Calculated properties

## rubidium copper trichloride (RbCuCl₃) (Pnma)
r2SCAN results
atomic volume: 25 Å^3/atom
experiment: RbCuCl3 (Pbcn): volume 25.63 Å³/atom (diffraction)

## silicon (Si) (C2/c)
PBE results
atomic volume: 18 Å^3/atom
experiment: Si (Fd-3m): volume 20.02 Å³/atom (diffraction)

## CsLi2CuF5 (C2/c)
r2SCAN results
atomic volume: 17 Å^3/atom

## PtMgSi (Pnma)
PBE results
atomic volume: 16 Å^3/atom

## Rh₄GdLiB₄ (F222)
r2SCAN results
atomic volume: 14 Å^3/atom

## TaSBr₃ (P-1)
r2SCAN+rVV10 results
atomic volume: 29 Å^3/atom

## lithium nickel oxide (LiNiO₂) (I4₁/a)
r2SCAN+U results
atomic volume: 8 Å^3/atom

## RbK2Cd3Sb3 (R32)
HSEsol results
atomic volume: 35 Å^3/atom

## ZrCs₂Se₃ (Cmcm)
r2SCAN results
atomic volume: 38 Å^3/atom

## chromium ditelluride (CrTe₂) (R-3m)
r2SCAN results
atomic volume: 28 Å^3/atom

## CsCrF3 (Cc)
r2SCAN+rVV10 results
atomic volume: 17 Å^3/atom

## Na₆MgTiO₄N₁₂ (P2/m)
r2SCANh results
atomic volume: 12 Å^3/atom